We ran HSE06 on Li4Ca3Si2N6 (C2/m) and found that its calculated band gap is 3.54 eV.

When In2Ge2O7 (Fd-3m) is calculated with HSEsol, the calculated band gap is 3.29 eV. Measurements on In2Ge2O7 (C2/m) find a band gap of 4.43 eV.

We ran an optimally tuned hybrid with spin-orbit coupling on CuBe2GaTe4 (I-42m) and found that its calculated band gap is 1.51 eV.

We ran HSE06 on Ga1 Ho1 O1 P1 (P6₃/mmc, no. 194) (remark: 4f levels left out) and found that its calculated band gap is 2.07 eV.

We ran HSE06 on Ba16 Hg1 O24 Pt7 (Cmmm, no. 65) and found that its calculated band gap is 1.24 eV.

We ran r²SCAN on K2 O6 Ta1 W1 (Fm3̄m, no. 225) and found that its calculated band gap is 0.00 eV.

When In1 Na1 O6 Si2 (C2/c, no. 15) is calculated with HSE06, the calculated band gap is 5.58 eV.

We ran HSE06 on Ba2Ac2FeCrTi2O12 (I-42d) and found that its calculated band gap is 3.21 eV.

We ran HSE06 on Fe1 Rb1 Se2 (C2/c, no. 15) and found that its calculated band gap is 2.05 eV.

We ran DD-r2SCANH with spin-orbit coupling on O11 Ta2 W2 (R3̄m, no. 166) and found that its calculated band gap is 5.24 eV.

When Hf (P4₁32, no. 213) is calculated with r²SCAN, the calculated band gap is 0.00 eV. In experiments on Hf (hcp, P63/mmc), the band gap is 0 eV (a metal, no gap).

We ran r2SCAN+rVV10 on Ag3 In2 Sc1 Te6 (I4̄2d, no. 122) and found that its calculated band gap is 1.26 eV.

We ran HSE06 on Be3 Cd5 Mg2 S10 (I4̄, no. 82) and found that its calculated band gap is 3.35 eV.

We ran r²SCAN on Ga4AlN5 (I-4m2) and found that its calculated band gap is 2.55 eV. When Al0.2Ga0.8N (alloy, P63mc) is measured, the band gap is 3.81 eV (film, photoluminescence peak).

We ran HSE06 on As1 Na1 (P2₁/c, no. 14) and found that its calculated band gap is 1.22 eV.

When Cd1 O3 Pt1 (R3̄, no. 148) is calculated with HSE06, the calculated band gap is 2.79 eV.

When Al3 Lu2 Os1 (P6₃/mmc, no. 194) is calculated with r²SCAN, the calculated band gap is 0.00 eV.

When skippenite (Bi2TeSe2) (R-3m) is calculated with HSE06+D3, the calculated band gap is 1.04 eV. Experiment gives Bi2TeSe2 (alloy, R-3m) a band gap of 0.25 eV (ARPES at 10-80 K).

We ran DD-RSH-CAM with spin-orbit coupling on Al2 S4 Te1 (I4/m, no. 87) and found that its calculated band gap is 2.89 eV.

When N6 Nd4 O5 Si4 (P2₁3, no. 198) is calculated with HSE06 (remark: 4f levels left out), the calculated band gap is 4.82 eV.

When Na6 O8 V1 (P2₁/m, no. 11) is calculated with HSE06, the calculated band gap is 1.06 eV.

When Ag1 F32 K15 N16 O16 (Cm, no. 8) is calculated with r2SCANh, the calculated band gap is 2.96 eV.

When Cs2(N3)Br (I4/mmm) is calculated with HSE06, the calculated band gap is 5.35 eV.

We ran HSE06 with spin-orbit coupling on Li1 Nb5 O8 (P2₁/c, no. 14) and found that its calculated band gap is 0.23 eV.